DFT results

crystal  symmetry  system  method  remark  result  expt.
GeO6Te2  No. 14  -  r2SCAN+rVV10  -  cell volume per atom 14.8 A^3/atom  volume = 14.81 Å³/atom (293 K, diffraction)
Cs2CaAuBi  P4/nmm  -  PBE  -  density ρ 4.72 g/cm³; ΔE vs. competing phases 31 meV per atom; cohesive energy per atom 2.34 eV per atom  -
InO19Ta7  No. 188  -  HSE06  -  ΔH_f -2.79 eV per atom  -
Fe2O5P  No. 109  transition: Néel  r2SCAN+U fit to orders  -  mean-field Néel temperature T_N from energy mapping 872 K; θ_CW (fit to energies of magnetic configurations) 511 K; spin-wave bandwidth (total-energy mapping method) 215 meV; magnon velocity from energy mapping 9.8 km s⁻¹  -
PSBr3  Pnma  -  HSE06  -  calculated VBM–CBM gap 3.18 eV  -
KV5S8  Cm  -  r2SCAN  -  cell volume per atom 18.3 A^3/atom  -
O2Zr  No. 85  -  r2SCAN+rVV10  -  cell volume per atom 10.9 A^3/atom  O2Zr (P21/c): volume = 11.88 Å³/atom (diffraction)
copper metaborate B2CuO4  -  -  r2SCAN  -  largest site-resolved magnetic moment 0.70 μB; magnetisation μ_0M 0.00 T; E(lowest non-FM order) − E(FM) -4 meV per magnetic atom  -
CdNiO6Tc2  No. 146  -  r2SCAN+U  -  density ρ 6.90 g/cm³; ΔE vs. competing phases 50 meV per atom  -
DyGeSc  No. 139  -  r2SCAN  -  density ρ 6.71 g/cm³; ΔE vs. competing phases -23 meV per atom; D(E_F) 0.55 per eV per atom  -
Eu2PdRh  No. 11  -  r2SCAN+U, with Eu²⁺ and U = 5 eV  -  bottom of the unoccupied 4f states (r2SCAN+U) 9.0 eV; position of the highest occupied 4f level (r2SCAN+U) -1.2 eV  -
CrCsI3  No. 60  -  r2SCAN+rVV10  -  magnetic moment 0.00 μ_B/atom  -
CuFeNa2O4  No. 11  -  r2SCAN  -  ΔH_f -1.43 eV per atom  -
CsHgLiS2  No. 119  -  r2SCAN+rVV10  -  cell volume per atom 25.3 A^3/atom  -
BaMnNO  No. 129  double counting: following, kelvin: 600  PBEsol+DMFT at 600 K  -  spectral weight on magnetic ions normalised to the total at the poorer edge of the DMFT energy gap, assigned 0 if there is no gap or a broad band sets it 60 %  -
ClO3Sr2V  No. 129  double counting: following, kelvin: 600  PBEsol+DMFT at 600 K  -  magnetic-ion contribution to the states at the poorer edge of that gap 83 %  -
O2Ti  No. 139  -  r2SCANh  -  ΔH_f -3.32 eV per atom  O2Ti (tetragonal (γ)): formation enthalpy = -944 kJ/mol, or -3.26 eV/atom (298 K)
AlCdInTe4  No. 156  -  HSE06  -  calculated VBM–CBM gap 0.73 eV  -
CHf2In MAX phase  -  species: O2  r2SCAN  -  −ΔE_rxn for O2 uptake 10.46 eV per molecule; first-step gravimetric O2 capacity 3.3 %  -
ZnVO3  Cmcm  -  PBE+U  -  cell volume per atom 14.4 A^3/atom  -
EuO3P  No. 164  -  r2SCAN+rVV10  -  cell volume per atom 13.7 A^3/atom  -
Cr5O8  No. 2  -  r2SCAN  -  calculated VBM–CBM gap 0.06 eV  -
AgF6FeNi  No. 131  -  r2SCAN+U  -  magnetic moment 0.00 μ_B/atom  -
ordered Hf0.5Zr0.5I2  No. 11  -  HSE06  -  cell volume per atom 36.4 A^3/atom  -
BGa3H16Li4  No. 8  -  the RPA on formation and cohesion (on PBEsol's orbitals)  -  random-phase-approximation (RPA) formation energy -0.15 eV per atom; RPA cohesive energy 2.52 eV per atom  -
Ge2O6Pb  No. 162  -  r2SCAN  -  density ρ 7.67 g/cm³; ΔE vs. competing phases 5 meV per atom; cohesive energy per atom 4.61 eV per atom  -
ClHfN  No. 156  -  r2SCAN+rVV10  -  cell volume per atom 18.2 A^3/atom  -
Li2AgF6  P21/c  -  r2SCAN  the magnetic order is undecided  magnetic moment 0.11 μ_B/atom  -
AlLi3O5Si  No. 33  spin polarization neglected  r2SCAN  -  calculated direct band gap 4.51 eV  -
AgCsF4  No. 12  -  HSE06  -  calculated VBM–CBM gap 4.06 eV  -
BrI  No. 63  -  optB86b-vdW  -  ΔH_f -0.06 eV per atom  BrI (Cmc21): formation enthalpy = -10.5 kJ/mol (298 K)
RbTaO3  R3m  -  r2SCANh  -  calculated VBM–CBM gap 3.74 eV  -